NiCo<sub>4</sub>WSi<sub>9</sub> (R3m, no. 160), -3.6% strain along [1-100], no Poisson relaxation | MACE-MPA-0 (machine-learned potential) | strain energy per atom 16.30 meV per atom | uniaxial stress σ (positive in tension) -11.01 GPa
Ga<sub>3</sub>Fe (P4<sub>2</sub>/mnm, no. 136), +4.5% shear, axes [100] and [001] | HSE06 | calculated E<sub>gap</sub> 0.87 eV
Be<sub>3</sub>Cd<sub>2</sub>O<sub>5</sub> (I-4m2, no. 119) | MACE-MPA-0 (machine-learned potential) | stiffness matrix element C44 57.58 GPa | Poisson's ratio (Voigt–Reuss–Hill average) 0.322 | v<sub>L</sub> (polycrystal) 6.503 km s⁻¹ | S-wave velocity of the polycrystalline material 3.335 km s⁻¹ | Θ<sub>D</sub> (elastic) 512.6 K
AgLiSc<sub>2</sub>Te<sub>4</sub> (Ima2, no. 46) | r2SCANh | calculated E<sub>g</sub>^dir 1.167 eV
AlMn<sub>2</sub>B<sub>2</sub> MAB phase, uniaxial strain ∥ [001]: +2% | HSE06 | near-Fermi-level density of states (DOS, window half-width ≈ 0.2 eV) 0.104 states/eV per atom | spin polarisation of the electronic states near the Fermi level 98.96 % | max. atomic spin moment m<sub>s</sub> 0.631 Bohr magnetons | strain energy per atom 5.973 meV per atom | uniaxial stress σ (positive in tension) 10.68 GPa [measured: unstrained AlMn2B2 (Cmmm): ordered moment = 0.71 μB (for Mn, at 1.6 K, by neutron diffraction)]
NbGe (Immm, no. 71) | PBEsol | calculated E<sub>gap</sub> 0.00 eV
Al<sub>4</sub>CuAg<sub>2</sub>Pt (P3m1, no. 156) | TPSS | near-Fermi-level density of states (DOS, window half-width ≈ 0.2 eV) 0.185 states/eV per atom
InPtTi<sub>6</sub> (Pm-3, no. 200), at 1.5 gigapascals | SCAN+rVV10 | near-Fermi-level density of states (DOS, window half-width ≈ 0.2 eV) 1.035 states/eV per atom
SmNiRuGe2 (I-4m2) | PBEsol | V/N 17.0 Å3/atom
Al<sub>4</sub>RuRh<sub>2</sub> (R3m, no. 160), +2% biaxial strain parallel to (0001), zero out-of-plane strain | r2SCAN | strain energy per atom 12.22 meV per atom | avg. in-plane stress (+ = tension) 6.481 GPa
Bi<sub>2</sub>GaIn (Pmm2, no. 25) | PBEsol | frequency of the lowest Γ-point optical mode (negative values denote imaginary frequencies) 16.49 cm^-1
WSnAg<sub>2</sub>O<sub>6</sub> (R3, no. 146) | HSE06 | calculated E<sub>g</sub>^dir 2.975 eV
Mo<sub>2</sub>TaS<sub>3</sub>Se<sub>3</sub> (Cm, no. 8) | HSE06+D3(BJ) | heat of formation -0.99 eV per atom
NbLu<sub>2</sub>NaO<sub>6</sub> (R3, no. 146), R3 ordering, 25% unlike pairs | HSE06 | calculated E<sub>gap</sub> 5.16 eV
Rh<sub>6</sub>NbTa (P4/mmm, no. 123) | PBEsol | R at 589 nm 61.30 % | extinction coefficient at 589 nm 4.027 | real refractive index (193 nm) 0.821
Hg<sub>4</sub>SiGe<sub>3</sub> (R3m, no. 160) | PBEsol | V/N 25.5 Å3/atom
Sn5S3Se6Te (P3m1) | rev-vdW-DF2 | near-Fermi-level density of states (DOS, window half-width ≈ 0.4 eV) 0.182 states/eV per atom
Sn<sub>4</sub>S<sub>2</sub>Se<sub>5</sub>Te (P3m1, no. 156) | r2SCAN | calculated E<sub>gap</sub> 0.00 eV
TiSi<sub>2</sub>O<sub>6</sub> (C222, no. 21) | SCAN (remark: doubtful) | average electron effective mass 3.59 m_0
LuI<sub>3</sub>O<sub>9</sub> (P2<sub>1</sub>/c, no. 14), in the unit cell of EuI<sub>3</sub>O<sub>9</sub> | HSE06 | calculated E<sub>gap</sub> 5.35 eV
CsRb2Ag3As2 (R-3m) | PET-MAD-S 1.6 (machine-learned potential) | modulus of rigidity (Hill average) 10.10 GPa | Young's modulus (Voigt–Reuss–Hill average) 26.43 GPa | stiffness matrix element C11 35.52 GPa | stiffness matrix element C12 13.84 GPa | stiffness matrix element C13 16.95 GPa | stiffness matrix element C33 41.47 GPa
Sc<sub>5</sub>SiSeS<sub>3</sub> (Cm, no. 8) | r2SCAN | a 11.90 Å | b-axis lattice constant 5.317 Å | length of lattice vector c 8.410 Å | density ρ 3.773 g cm⁻³ | average nearest-neighbour interatomic distance 2.608 Å | lattice angle β of the conventional cell 134.9 degrees
HfMoTiO<sub>9</sub> (P4mm, no. 99), in the unit cell of TiMoIrO<sub>9</sub> | r2SCAN | average nearest-neighbour interatomic distance 1.860 Å | average distance from the Hf site to its 6 nearest neighbors 2.009 Å
PbGeSi<sub>4</sub>N<sub>8</sub> (I-4, no. 82) | HSE06 | density ρ 5.522 g cm⁻³ | average nearest-neighbour interatomic distance 1.762 Å | a 6.666 Å | length of lattice vector c 6.824 Å | average distance from the Pb site to its 4 nearest neighbors 2.057 Å